Simulation summary

r2SCAN gives Pr₂O₂Se (P3̄m1) an incompressibility of 105 GPa.
PBEsol gives PrPd2O4 (I41/a) an incompressibility of 164 GPa.
r2SCAN predicts that Sc₄CO (Imma) has an incompressibility of 102 GPa.
r2SCAN+rVV10 predicts that MgMnSiO₄ olivine has an incompressibility of 133 GPa.
r2SCAN predicts that Cu₃NbTe₂Se₂ (Cmm2) has an incompressibility of 37 GPa.
r2SCAN+U predicts that Mg₃FeO₄ (C2/m) has an incompressibility of 161 GPa. As measured, Mg3FeO4 (alloy, Fm-3m) has a bulk modulus of 162 GPa (X-ray diffraction in a diamond anvil cell at 300 K).
PBEsol gives Sc3RhSi3 (Pnma) an incompressibility of 129 GPa.
r2SCAN gives Tb₃ThN₄ (Cmmm) an incompressibility of 174 GPa.
r2SCAN+rVV10 gives Ba₃Sn₂ (P4/mbm) an incompressibility of 25 GPa.
r2SCAN gives Er₄O₄S₃ (Amm2) an incompressibility of 109 GPa.
r2SCAN predicts that SrZn2O3 (Pmn21) has an incompressibility of 111 GPa.
r2SCAN gives Ba4Zr3O10 (I4/mmm) an incompressibility of 138 GPa.